DFT results

compound & symmetry & theory & result & observed \\
\hline
Na$_{2}$CaEuF$_{8}$ (sodium calcium europium fluoride) & I$\bar{4}$m2 & DFT-r2SCAN & spin splitting between the valence band edges 0.13 eV; spin splitting between the conduction band edges 4.00 eV & - \\
C32H32N2O2 & P-1 & r²SCAN+rVV10 & elastic constant C$_{45}$ 2.9 GPa; elastic constant C$_{46}$ -6.7 GPa; elastic constant C$_{56}$ -1.5 GPa & - \\
TiSb$_{2}$ (titanium antimonide) & C2/m & DFT-r2SCAN & interband imaginary permittivity ε″ at 3 eV 22; interband imaginary permittivity ε″ at 5 eV 10 & - \\
LuCm(PO$_{4}$)$_{2}$ & I$\bar{4}$m2 & DFT-r2SCAN & m* of holes parallel to the (001) plane 22 m_0; c-axis hole effective mass 4.2 m_0 & - \\
Y-Fe-Al compound YFe$_{8}$Al$_{4}$ & I4/mmm & DFT-r2SCAN & D(E$_{F}$) 0.60 per eV per atom & - \\
AgCoS2 & R-3m & DFT-r2SCAN & electron effective mass for density of states calculations 1.5 m_0; effective DOS N$_{c}$ (T = 300 K) 4.8e+19 cm⁻³; energy difference between the first and second conduction bands 1.62 eV; m$_{h}$* 1.8 m_0; hole density-of-states effective mass 4.7 m_0; 300 K effective density of valence-band states N$_{V}$ 2.5e+20 cm⁻³ & - \\
SrCa2Au6 & Immm & DFT-r2SCAN & electric field gradient V$_{zz}$ at Sr -2.66 ×10²¹ V/m²; asymmetry parameter of the electric field gradient at Sr 0.39; magnitude of e²qQ/h at the Sr site 19.6 MHz; highest nuclear quadrupole resonance frequency of strontium 3.23 MHz; electric field gradient V$_{zz}$ at Ca 0.74 ×10²¹ V/m²; asymmetry parameter of the electric field gradient at Ca 0.59 & - \\
Cs2RbWF6 & Fm-3m & r²SCAN+U & magnetic moment on the tungsten atom 1.50 Bohr magnetons; magnetic moment on the fluorine atom 0.04 Bohr magnetons & - \\
NaBeN (sodium beryllium nitride) & Cmce & DFT-r2SCAN & ⟨q$_{Bader}$⟩(Na) 0.82 e; ⟨q$_{Bader}$⟩(Be) 1.68 e; ⟨q$_{Bader}$⟩(N) -2.51 e & - \\
MnRhCu2 & P4/mmm & DFT-r2SCAN & ⟨q$_{Bader}$⟩(Mn) 0.80 e; ⟨q$_{Bader}$⟩(Rh) -0.67 e; ⟨q$_{Bader}$⟩(Cu) -0.06 e & - \\
ScRu2Ge & P4/mmm & DFT-r2SCAN & worst-axis ρ$_{0λ}$ 12.3 ×10⁻¹⁶ Ω m² & - \\
BaYCuTe$_{3}$ (barium yttrium copper telluride) & P2$_{1}$/m & r²SCAN+rVV10 & average volume per atom 32 Å³/atom & BaYCuTe3 (Cmcm): volume 30.44 Å³/atom (diffraction) \\
La$_{2}$NiCu$_{3}$Si$_{4}$ (lanthanum nickel copper silicide) & P$\bar{4}$m2 & DFT-r2SCAN & abs. cross section per particle volume (small sphere in water, 400–700 nm) 16 μm²/μm³; abs. cross section per particle volume (small sphere in water, 700–1350 nm) 7.8 μm²/μm³ & - \\
P$_{3}$S$_{2}$SnY$_{6}$ & C2/m & DFT-r2SCAN & intensity reflection coefficient at 450 nm 32 %; intensity reflection coefficient at 550 nm 27 %; intensity reflection coefficient at 633 nm 27 %; intensity reflection coefficient at 650 nm 28 % & - \\
C$_{7}$H$_{11}$Cl$_{4}$N$_{2}$Sb & C2/c & r²SCAN+rVV10 & average volume per atom 12 Å³/atom & - \\
LiPdF$_{6}$ (lithium palladium fluoride) & R$\bar{3}$ & DFT-r2SCAN & magnetic moment per atom 0.1 Bohr magnetons per atom & - \\
Y-Mn-Pt compound Y$_{2}$MnPt$_{9}$ & P4/mmm & DFT-r2SCAN & Y 4d PDOS at E$_{F}$ (states/eV/Y atom) 0.30; Mn 3d PDOS at E$_{F}$ (states/eV/Mn atom) 0.29; Pt 5d PDOS at E$_{F}$ (states/eV/Pt atom) 0.80 & - \\
BrCl$_{2}$Ti & Amm2 & r²SCAN+U+rVV10 & avg. Bader vol. (Ti) 9.4 Å^3; avg. Bader vol. (Br) 34.5 Å^3; avg. Bader vol. (Cl) 30.3 Å^3 & - \\
double perovskite Dy$_{2}$MnNiO$_{6}$ & - & r²SCAN+U & B$_{0}$ 198 GPa & - \\
RbAuS (rubidium gold sulfide) & Cmcm & r²SCAN+rVV10 & closest Au–S contact distance 2.32 Å; closest Rb–S contact distance 3.34 Å & - \\
RhSnAs (rhodium tin arsenide) & P2$_{1}$/c & DFT-r2SCAN & electric field gradient V$_{zz}$ at Rh -2.26 ×10²¹ V/m²; asymmetry parameter of the electric field gradient at Rh 0.52; electric field gradient V$_{zz}$ at Sn 14.5 ×10²¹ V/m²; asymmetry parameter of the electric field gradient at Sn 0.14; electric field gradient V$_{zz}$ at As -8.78 ×10²¹ V/m²; asymmetry parameter of the electric field gradient at As 0.53 & - \\
YPd8Au2 & C2/m & DFT-r2SCAN & ⟨q$_{Bader}$⟩(Y) 1.73 e; ⟨q$_{Bader}$⟩(Pd) -0.18 e; ⟨q$_{Bader}$⟩(Au) -0.15 e & - \\
C12H12Cl6Cu2Zr & P21/m & DFT-HSE06 & theoretical smallest valence-to-conduction band separation at the same k-point 3.14 eV; theoretical SOC-corrected band gap 3.09 eV & - \\
C$_{4}$H$_{4}$Br$_{2}$O$_{4}$ & P2$_{1}$/c & r²SCAN + spin-orbit coupling & spin splitting of the valence band 0.00 meV; coefficient α of the SOC-induced valence-band spin splitting 0.00 eV Å; conduction band spin-splitting energy 0.00 meV; spin-splitting parameter α of the conduction band 0.00 eV Å & - \\